Simulation summary

formula & space group & experimental value & method & remark & formation enthalpy [eV/atom] \\
\hline
Ga$_2$MgNb & P4/mmm & - & r2SCAN meta-GGA & - & -0.21 \\
NbNi$_2$ & Immm & - & DFT-LDA & doubtful: it includes the strain energy of another functional's geometry & -0.27 \\
AgO$_2$Pd & Pmna & - & HSE06 hybrid DFT & doubtful: a missing or small moment may come from starting with too little spin, or none & -0.19 \\
ordered WSe$_{1.5}$Te$_{0.5}$ & Imm2 & - & SCAN & doubtful: it includes the strain energy of another functional's geometry & -0.38 \\
BiClI$_5$In$_2$K & P1 & - & PET-MAD-S 1.6 (machine-learned potential) & - & -0.95 \\
Al3GaPAs3 & R3m & - & DFT-LDA & doubtful: it includes the strain energy of another functional's geometry & -0.47 \\
SrAu2AlSn & Imm2 & - & r²SCAN+rVV10 & - & -0.58 \\
MgRhSi & P-62m & - & r2SCAN meta-GGA & - & -0.59 \\
F$_2$IRb & P6$_3$/mmc & - & DFT-LDA & - & -2.14 \\
ordered Ti$_{1.5}$Zr$_{1.5}$MoC$_4$ & P3m1 & - & HSE06 hybrid DFT & - & -0.08 \\
ordered MgS$_{0.8}$Te$_{0.2}$ & R3m & - & rVV10 & doubtful: it includes the strain energy of another functional's geometry & -1.41 \\
Mo$_3$SSe$_4$Te & Cm & - & rVV10 & - & -0.57 \\
alpha-NaFeO2-type SrHfN2 & R-3m & - & rev-vdW-DF2 & doubtful: it includes the strain energy of another functional's geometry & -1.66 \\
La$_2$O$_9$SiTi$_2$ & C2/m & - & r²SCAN+D3(BJ)-ATM & - & -3.56 \\
HfZrTiS6 & R3 & - & optB86b-vdW & doubtful: it includes the strain energy of another functional's geometry & -1.64 \\
B3AlP3Sb & Cm & - & DFT (PBEsol) & - & -0.13 \\
Mo$_2$Ti$_2$Zr & R$\bar{3}$m & - & r²SCAN+SOC & - & -0.06 \\
S$_2$TeZn$_3$ & Imm2 & - & r2SCAN meta-GGA & - & -0.81 \\
BaInPd & P$\bar{6}$m2 & - & DFT (PBEsol) & - & -0.52 \\
ordered GaP$_{0.6}$As$_{0.4}$ & I$\bar{4}$m2 & - & DFT (PBEsol) & - & -0.36 \\
PdPtZr$_2$ & Cmmm & - & DFT-LDA & - & -0.80 \\
GaAl5N3As3 & P3m1 & - & PET-OMat-S (machine-learned potential) & - & -0.52 \\
Ca$_3$LaO$_9$Y$_3$ & R3 & - & MACE-MPA-0+D3(BJ) (machine-learned potential) & - & -3.45 \\
AlO$_3$Si & P$\bar{3}$1m & - & DFT (PBEsol) & - & -2.77 \\
BeZnS2 & Pmc21 & - & PET-OMAD-S+D3(BJ) (machine-learned potential) & - & -1.01 \\
Cl$_5$NbRb$_2$Se & I4mm & - & r²SCAN+D3(BJ) & - & -1.83 \\
Sr2H3F & Pn-3m & - & DFT (PBEsol) & - & -1.41 \\
AuCu$_4$Hf & F$\bar{4}$3m & - & HSE06 hybrid DFT & - & -0.25 \\
NbMoN & P4/nmm & - & PET-OMAD-S (machine-learned potential) & - & -0.90 \\
GaRh$_7$ & Fm$\bar{3}$m & - & DFT-LDA & doubtful: it includes the strain energy of another functional's geometry & -0.15 \\
rutile O$_2$Ru & - & formation enthalpy = -305.1 kJ/mol, or -1.054 eV/atom (298 K, Kubaschewski thermochemical tables) & DFT-LDA & - & -1.51 \\
Se$_3$SnTeZn$_3$ & Pm & - & DFT (PBEsol) & - & -0.44 \\